Simulation summary

At the HSE06 hybrid DFT level, Cu6SnWSe4S4 (No. 44) (+0.8% biaxial strain parallel to (010)) (remark: without LO-TO splitting) shows a maximum zone-center phonon frequency (no LO-TO splitting) of 442 cm^-1.
As measured, NiS (R3m) has a highest zone-centre phonon of 370 cm⁻¹ (Raman). According to HSEsol, NiAs-type nickel monosulfide (remark: without LO-TO splitting) has a maximum zone-center phonon frequency (no LO-TO splitting) of 295 cm^-1.
At the DFT (PBEsol) level, Ba2Pt3 (R-3m) (remark: without LO-TO splitting) shows a maximum zone-center phonon frequency (no LO-TO splitting) of 199 cm^-1.
At the DFT (PBEsol) level, Ti2NAs (No. 194) (remark: without LO-TO splitting) shows a maximum zone-center phonon frequency (no LO-TO splitting) of 561 cm^-1.
At the SevenNet-0 (machine-learned potential) level, KSrTi2O6 (No. 123) (remark: without LO-TO splitting) shows a maximum zone-center phonon frequency (no LO-TO splitting) of 700 cm^-1.
At the r2SCAN meta-GGA level, HfThCl8 (I-4m2) (remark: without LO-TO splitting) shows a maximum zone-center phonon frequency (no LO-TO splitting) of 348 cm^-1.
At the r2SCAN meta-GGA level, CuPN2 (I-42d) (-3.6% uniaxial strain along [001], other dimensions held) (remark: without LO-TO splitting) shows a maximum zone-center phonon frequency (no LO-TO splitting) of 1059 cm^-1.
In experiments on unstrained BP (zinc blende, F-43m), the highest zone-centre phonon is 794 cm⁻¹ (300 K, Raman scattering). At the GFN1-xTB (tight binding) level, c-boron phosphide (uniaxial strain ε = -2.4% along [001]) (remark: without LO-TO splitting) shows a maximum zone-center phonon frequency (no LO-TO splitting) of 794 cm^-1.
According to r²SCAN+D3(BJ), TiPtSe3Te (No. 156) (using the HfPtSe3Te cell parameters) (remark: without LO-TO splitting) has a maximum zone-center phonon frequency (no LO-TO splitting) of 261 cm^-1.
At the DFT-LDA level, MoGeSi (No. 107) (remark: without LO-TO splitting) shows a maximum zone-center phonon frequency (no LO-TO splitting) of 369 cm^-1.
According to HSE06 hybrid DFT, Nb2Co (No. 140) (-1.5% biaxial strain parallel to (110)) (remark: without LO-TO splitting) has a maximum zone-center phonon frequency (no LO-TO splitting) of 336 cm^-1.
At the MACE-MPA-0 (machine-learned potential) level, Ru3Pt2Ni (No. 123) (+0.75% biaxial strain parallel to (100)) (remark: without LO-TO splitting) shows a maximum zone-center phonon frequency (no LO-TO splitting) of 197 cm^-1.
At the HSE06 hybrid DFT level, Zn4TaNbN6 (C2) (remark: without LO-TO splitting) shows a maximum zone-center phonon frequency (no LO-TO splitting) of 803 cm^-1.
According to r2SCAN meta-GGA, Sr3Ca3GeO8 (No. 12) (+3% biaxial strain parallel to (001)) (remark: without LO-TO splitting) has a maximum zone-center phonon frequency (no LO-TO splitting) of 528 cm^-1.
At the DFT (PBEsol) level, SrAl2S4 (strontium thioaluminate) (No. 97) (remark: without LO-TO splitting) shows a maximum zone-center phonon frequency (no LO-TO splitting) of 506 cm^-1.
At the r²SCAN+rVV10 level, Ge2SSe2Te (No. 156) (remark: without LO-TO splitting) shows a maximum zone-center phonon frequency (no LO-TO splitting) of 349 cm^-1.